Calculated properties

Task: estimate the r2SCAN result for LaCoGe$_3$ in I4mm.
Answer: volume 18.5 Å³ per atom
Measurements on LaCoGe3 (I4mm) find a volume of 18.67 Å³/atom (diffraction).

Task: estimate the mBEEF result for CdTiAlGa in Pmmm (1/1 SL).
Answer: volume 16.5 Å³ per atom

Q: What does HSE06 give for Mg$_2$Sn$_2$SbPAs$_2$ in P1 (2/2 SL)?
A: The volume is 28.4 Å³ per atom.

Q: What does r2SCAN give for AgGa3AsPSe2 in Pmm2 (3 + 3 superlattice)?
A: The volume is 23.2 Å³ per atom.

Q: What does MACE-MPA-0 (machine-learned potential) give for CoFeMn4Ge2 in No. 115 (superlattice period 2 + 2)?
A: The volume is 11.9 Å³ per atom.

Task: estimate the PBEsol result for Hf3Ti3Au2 in Pmmm (1 + 1 superlattice).
Answer: volume 18.3 Å³ per atom

Q: What does PBEsol give for CeSnO$_4$ in R$\bar{3}$m (2/2 SL)?
A: The volume is 12.1 Å³ per atom.

Q: What does rev-vdW-DF2 give for ReTe$_2$ in P6$_3$/mmc?
A: The volume is 26.1 Å³ per atom.

Q: What does PET-OMAD-S (machine-learned potential) give for Hg$_2$BiSbAs$_2$ in Pm (1/1 SL)?
A: The volume is 26.7 Å³ per atom.

Q: What does HSE06 give for ZnHfO$_3$ in R3c (remark: doubtful: two programs disagree under PBEsol)?
A: The volume is 11.5 Å³ per atom.

Q: What does HSE06 give for BaPbTi2S6 in P4/mmm (2 + 2 superlattice)?
A: The volume is 21.7 Å³ per atom.

Task: estimate the PET-OMAD-S (machine-learned potential) result for KNaCu$_2$Te$_2$ in P$\bar{3}$m1.
Answer: volume 25.6 Å³ per atom